First-principles data

With AM05, we obtain for BiPd₁₂Y₂Sb in I4/mmm a N(E) within ~0.4 eV of E_F of 0.441 states/eV per atom.
Calculations on Ag substituting for Au in AuNiSb in F-43m (1 in 8) with DFT (PBEsol) yield a substitution energy E_sub of 0.1 eV.
Calculations on W incorporated on the Zr sublattice in ZrCo₂Si₂ in I4/mmm (1 in every 5 substituted) with DFT (PBEsol) yield a N(E) within ~0.4 eV of E_F of 0.576 states/eV per atom.
With r2SCAN+rVV10, we obtain for Sn₄MoS₁₀ in C2/m an atomic volume of 22 Å³ per atom.
With CAM-B3LYP, we obtain for MnMgTeSe in Pmm2 (remark: doubtful: it includes the strain energy of another functional's geometry) a mixing enthalpy with respect to P-4m2 MgMnTe₂ and P-4m2 MgMnSe₂ of 20.95 meV per atom.
Measurements on InPd2 (Pnma) find a formation enthalpy of -181.2 kJ/mol (powder, 320 K, liquid-tin solution calorimetry). With PET-OMAD-S (machine-learned potential), we obtain for InPd₂ in C2/m a ΔE_f of -0.5 eV per atom.
Calculations on BiSO in I4/mmm with DFT (PBEsol) (remark: doubtful: the gap is so narrow that the bands may be inverted) yield an electron band mass of 0.33 mₑ.
With DFT (PBEsol), we obtain for the (100) facet of Bi₃In₂Ca₂ in C2/m (8.1 Å thick film) a WF of 3.8 eV.
Calculations on a sheet of PtTeSe4 in P-1 (2 layers) with optB88-vdW yield an ionization potential of 5.3 eV.
Calculations on a neutral vacant Fe site in double perovskite FeCa₂SbO₆ (calculated in a cell of 40 atoms) with DFT (PBEsol) (remark: not the ground state; doubtful: the moment doesn't fit the electron count, so bands are partly filled on this k-mesh) yield a net magnetic moment of the simulation cell (spin only) of 11.7 μ_B and a maximum atom-resolved spin moment of 3.775 μ_B.
With hybrid DFT (HSE06), we obtain for Ge incorporated on the Si sublattice in Pd₁₃Si₂ in P-1 (1 in every 4 substituted) a N(E) within ~0.4 eV of E_F of 0.471 states/eV per atom.
With DFT (PBEsol), we obtain for the (10-10) facet of SnFe₃ in P6₃/mmc (13.9 Å thick film) a N(E) within ~0.2 eV of E_F of 0.669 states/eV per atom, a near-E_F spin polarization of -12.39 % and a maximum atom-resolved spin moment of 2.443 μ_B.
Calculations on Ru incorporated on the Cd sublattice in chalcopyrite cadmium germanium arsenide (1 in every 10 substituted) with hybrid DFT (HSE06) yield a substitution energy E_sub of 1.7 eV.
Calculations on the (010) surface of MgCdZnTe3 in Imm2 (4.5 Å film) with DFT-LDA (remark: doubtful: it includes the strain energy of another functional's geometry) yield a surface formation energy of 0.4 J m⁻².
Calculations on the (10-10) surface of Rb2LiCrI6 in P-3m1 (13.6 Å film) with r2SCAN+rVV10 yield a conduction band minimum below the vacuum level of 4.1 eV.
Calculations on the (010) facet of BaSiTe₃ in P-1 (7.7 Å thick film) with DFT (PBEsol) yield an ionization potential of 5.1 eV.
With PET-OMAD-S (machine-learned potential), we obtain for ScLuC₃N₆ in R3 a ΔE_f of -0.7 eV per atom.
With DFT (PBEsol), we obtain for Bi₂ZnCaBa in Cmc2₁ (remark: without LO-TO splitting) a highest phonon wavenumber at q = 0 (without LO–TO splitting) of 214 1/cm.
Calculations on a neutral In vacancy (site 3 of 5) in In5GaAl2As8 in Pm (32-atom cell) with DFT (r2SCAN) (remark: doubtful: the moment doesn't fit the electron count, so bands are partly filled on this k-mesh) yield a net magnetic moment of the simulation cell (spin only) of 1.889 μ_B and a maximum atom-resolved spin moment of 0.377 μ_B.
With r2SCAN+SOC, we obtain for the (110) surface of Zr4PtAg in P4/mmm (9.4 Å film) (remark: doubtful: it includes the strain energy of another functional's geometry) a surface formation energy of 1.8 J m⁻².
Calculations on ZnNiRuHf in Pmmm with DFT (PBEsol) yield a N(E) within ~0.4 eV of E_F of 0.261 states/eV per atom, a VRH shear modulus G of 80.42 GPa, a Young's modulus (Voigt–Reuss–Hill average) of 211.4 GPa and a VRH Poisson's ratio of 0.314.
Calculations on Hf incorporated on the Zr sublattice in GaRhRuZr in F-43m (1 in every 8 substituted) with DFT (r2SCAN) yield a N(E) within ~0.4 eV of E_F of 0.140 states/eV per atom.
Calculations on Au incorporated on the Ru sublattice (site 2 of 3) in Al₆NiRu₅ in P4/mmm (1 in every 20 substituted) with hybrid DFT (HSE06) yield a N(E) within ~0.4 eV of E_F of 0.406 states/eV per atom.
With DFT (r2SCAN), we obtain for Pt₅Y₄Ca in P4/mmm a ΔE_f of -1.2 eV per atom.